Calculated properties

crystal, space group, system, theory, remark, result, experiment
MnAu, P4/mmm, -, r2SCAN meta-GGA, -, DOS within ~0.4 eV of EF 0.427 states/eV per atom; maximum zone-centre vibrational frequency of the computational cell 178.2 cm^-1; largest single-site spin moment (m_max) 4.319 Bohr magnetons, "ordered moment 4.6 μB (CsCl type, tetragonally distorted at room temperature, for Mn, extrapolated to 0 K)"
Nb2NiAl8, P4/mmm, -, r2SCAN+SOC, -, DOS within ~0.4 eV of EF 0.478 states/eV per atom, -
NbMo2, Fd-3m, -, DFT (PBEsol), -, DOS within ~0.4 eV of EF 1.071 states/eV per atom; G_VRH 40.12 GPa; VRH Young's modulus 113.9 GPa; c11 274.1 GPa; c12 218.9 GPa; c44 51.50 GPa, -
Mo3As2P, P-62c, -, rev-vdW-DF2, -, "DOS within ~0.4 eV of EF 0.455 states/eV per atom; energy of mixing ΔE_mix (reference states: MoP and MoAs, both in space group P-6m2) 20.42 meV/atom", -
HfMo3S6Te2, P3m1, -, DFT (PBEsol), -, DOS within ~0.4 eV of EF 0.191 states/eV per atom, -
Y2Zn2NiPtGe4, C222, -, HSE06 hybrid DFT, -, "DOS within ~0.4 eV of EF 0.179 states/eV per atom; maximum zone-centre vibrational frequency of the computational cell 284.8 cm^-1; energy of mixing ΔE_mix (reference states: YZnNiGe2 and YZnPtGe2, both in space group I-4m2) -5.387 meV/atom", -
Ti2TaAlC2, P3m1, -, DFT (PBEsol), -, DOS within ~0.4 eV of EF 0.325 states/eV per atom; G_VRH 136.9 GPa; VRH Young's modulus 329.3 GPa; c11 374.4 GPa; c12 94.09 GPa; c13 103.0 GPa, -
Ti6Nb2VZn3, Cmmm, -2.4% biaxial strain in the (001) plane, r2SCAN meta-GGA, -, DOS within ~0.4 eV of EF 1.219 states/eV per atom; ΔE vs. the undeformed cell 8.427 meV/atom; average in-plane stress (tensile positive) -3.572 GPa, -
δ-TiCu, -, -, HSE06 hybrid DFT, "doubtful: the cells may be in different spin or electronic states, so their differences needn't come from the stated change", DOS within ~0.4 eV of EF 0.924 states/eV per atom, -
Pb5SnS5Te, P3m1, -3% biaxial strain in the (11-20) plane, optB88-vdW, -, DOS within ~0.4 eV of EF 0.076 states/eV per atom, -
Hf6Ag5Au, Cmm2, -, DFT-LDA, -, DOS within ~0.4 eV of EF 0.511 states/eV per atom, -
CaAg3Au2, Imm2, -, HSE06 hybrid DFT, -, "DOS within ~0.4 eV of EF 0.307 states/eV per atom; maximum zone-centre vibrational frequency of the computational cell 222.3 cm^-1; energy of mixing ΔE_mix (reference states: CaAu5 and CaAg5, both in space group F-43m) -48.08 meV/atom", -
manganese distannide, I4/mcm, -, r2SCAN meta-GGA, -, DOS within ~0.4 eV of EF 0.640 states/eV per atom; degree of spin polarisation around EF -30.10 %; largest single-site spin moment (m_max) 3.544 Bohr magnetons, ordered moment 2.33 μB (for Mn)
FeCo3B2, Fmm2, -, WC, -, DOS within ~0.4 eV of EF 0.957 states/eV per atom; degree of spin polarisation around EF -47.58 %; largest single-site spin moment (m_max) 2.130 Bohr magnetons, -
L10 FeCo, P4/mmm, -, mBEEF, -, DOS within ~0.4 eV of EF 0.471 states/eV per atom; degree of spin polarisation around EF -42.70 %; largest single-site spin moment (m_max) 3.003 Bohr magnetons, "Fe0.5Co0.5 (B2, Pm-3m): ordered moment 3 μB (for Fe, ordered alloy, approximate value, polarised neutron diffraction)"
MnFePt4Ni4, P2/m, -, HSE06 hybrid DFT, not the ground state, "DOS within ~0.4 eV of EF 0.424 states/eV per atom; degree of spin polarisation around EF -22.74 %; largest single-site spin moment (m_max) 4.009 Bohr magnetons; energy of mixing ΔE_mix (reference states: FePt2Ni2 and MnPt2Ni2, both in space group R-3m) -9.916 meV/atom", -
CrRh2Pt, C2/m, -, BLYP, -, DOS within ~0.4 eV of EF 1.120 states/eV per atom; degree of spin polarisation around EF 40.15 %; largest single-site spin moment (m_max) 2.151 Bohr magnetons, -
AgAuCuSbSe4, I-4, -, vdW-DF2, -, "DOS within ~0.4 eV of EF 0.687 states/eV per atom; energy of mixing ΔE_mix (reference states: Ag2CuSbSe4 and Au2CuSbSe4, both in space group I-42m) -0.796 meV/atom", -
SrAu2AgZn2, C2/m, -, HISS, -, DOS within ~0.4 eV of EF 0.302 states/eV per atom, -
Zn2Y6Ga3Si, I4mm, -, r2SCAN+SOC, -, DOS within ~0.4 eV of EF 0.482 states/eV per atom, -
Hf3ScTi4Sb4, I4mm, -, HSE06 hybrid DFT, -, DOS within ~0.4 eV of EF 0.463 states/eV per atom, -
Mg6Ti2NbPb3, C2/m, -, DFT (PBEsol), -, DOS within ~0.4 eV of EF 0.710 states/eV per atom, -
La6AsP2Sb3, C2/m, -, DFT (PBEsol), -, "DOS within ~0.4 eV of EF 0.241 states/eV per atom; maximum zone-centre vibrational frequency of the computational cell 217.3 cm^-1; energy of mixing ΔE_mix (reference states: La2AsSb and La2PSb, both in space group R-3m) 1.067 meV/atom", -
NiSn, P6_3/mmc, -, DFT (PBEsol), -, DOS within ~0.4 eV of EF 0.509 states/eV per atom; maximum zone-centre vibrational frequency of the computational cell 263.9 cm^-1, -
YZn2, Imma, -, PBEsol+SOC, -, DOS within ~0.4 eV of EF 0.688 states/eV per atom, -
Nb6PdAu, Pm-3, -, WC, -, DOS within ~0.4 eV of EF 1.137 states/eV per atom, -
Ag4Cu, Fmmm, -, r2SCAN-L, -, DOS within ~0.4 eV of EF 0.261 states/eV per atom, -
TiCoPtAl, F222, -, r2SCAN meta-GGA, "doubtful: the average over energy may be far from the value at the Fermi level itself, and can even change the other way", DOS within ~0.4 eV of EF 0.551 states/eV per atom, -
AlB2P3, P3m1, -, DFT-LDA, -, DOS within ~0.4 eV of EF 0.111 states/eV per atom, -
WTi5C4Si2, P3m1, -, r2SCAN meta-GGA, -, DOS within ~0.4 eV of EF 0.294 states/eV per atom, -
Zr4BiAs3Se4, Cm, -, DFT (PBEsol), -, "DOS within ~0.4 eV of EF 0.206 states/eV per atom; G_VRH 61.13 GPa; VRH Young's modulus 151.7 GPa; maximum zone-centre vibrational frequency of the computational cell 258.6 cm^-1; energy of mixing ΔE_mix (reference states: ZrAsSe and ZrBiSe, both in space group Immm) 7.888 meV/atom; Poisson's ratio (Hill) 0.241", -
4Hb-tantalum disulfide, -, "+1% biaxial strain in the (0001) plane, other dimensions held", HSEsol, -, DOS within ~0.4 eV of EF 0.446 states/eV per atom, -